Task: estimate the AM05 result for CuAlS2 (copper aluminum sulfide) (R3m).
Answer: ΔE_f -0.64 eV atom⁻¹

Q: What does rev-vdW-DF2 give for ZrTeBrI (R3m)?
A: The electron band mass is 1.12 mₑ.

Task: estimate the r2SCAN+rVV10 result for CO2 (carbon dioxide) (Cmce).
Answer: B_0 12 GPa
In experiments on CO2 (I, Pa-3), the bulk modulus is 6.1 GPa.

Q: What does DFT (PBEsol) give for AuPd2Pt (P4/mmm)?
A: The density of states within about 0.2 eV of the Fermi energy is 1.490 states/eV per atom, the mean magnitude of the group velocity on the Fermi surface is 2.752 10⁵ m/s, the isotropic shear modulus μ (Hill approximation) is 55.47 GPa, the E_Hill is 153.3 GPa, the C11 is 314.8 GPa and the C12 is 144.7 GPa.

Task: estimate the hybrid DFT (HSE06) result for Y4NO3 (Pm-3m).
Answer: ΔE_f -2.65 eV atom⁻¹

Q: What does SOGGA give for RhCdTe (F-43m)?
A: The B_0 is 114 GPa.

Q: What does LAK give for Zr2Hf2CN3 (R-3m)?
A: The atomic volume is 12.3 Å3/atom.

Q: What does PET-OMat-S (machine-learned potential) give for RhLa3Se2 (I4/mmm)?
A: The isotropic shear modulus μ (Hill approximation) is 28.39 GPa, the E_Hill is 74.16 GPa, the C11 is 86.75 GPa, the C12 is 56.17 GPa, the C13 is 36.93 GPa and the C33 is 145.4 GPa.

Task: estimate the r2SCAN+rVV10 result for CdAuKTe2 (P2/c).
Answer: calculated band-gap energy 1.91 eV

Task: estimate the MEAM (force field) result for Mn5Fe2Ni3 (P4/mmm).
Answer: C11 129.5 GPa, C12 185.1 GPa, C13 140.2 GPa, C33 192.5 GPa and C44 97.16 GPa

Q: What does DFT (r2SCAN) give for Cr5CsSe8 (C2/m) (at p = 0.5 GPa)?
A: The unit-cell parameter a is 18.98 Å, the unit-cell parameter b is 3.684 Å, the unit cell dimension c is 9.192 Å, the calculated density is 5.474 g/cc and the mean nearest-neighbour (NN) spacing is 2.583 Å.

Q: What does DFT (r2SCAN) give for Bi3Sn4In4Sb (P-43m) (at p = 0.5 GPa)?
A: The atomic volume is 32.9 Å3/atom.

Q: What does DFT (PBEsol) give for ordered In0.75Ga0.25As (I4/mmm) (+1.6% biaxial (001) strain at constant perpendicular cell length)?
A: The calculated band-gap energy is 0.00 eV.
Experiment gives unstrained In0.75Ga0.25As (alloy, F-43m) a band gap of 0.57 eV (12 K, band-to-band photoluminescence peak).

Q: What does hybrid DFT (HSE06) give for CaHfN2O8 (P-3)?
A: The calculated E_g (direct) is 5.589 eV and the harmonic average of the effective mass of holes over crystal directions is 1.673 mₑ.

Q: What does MACE-MPA-0 (machine-learned potential) give for CoCa4Se5 (R-3m)?
A: The ΔE_f is -1.54 eV atom⁻¹.

Q: What does HSE06+D3(BJ) give for Y2OS2 (P4/nmm)?
A: The lowest zone-centre optic mode frequency (negative when imaginary) is -28.24 cm⁻¹.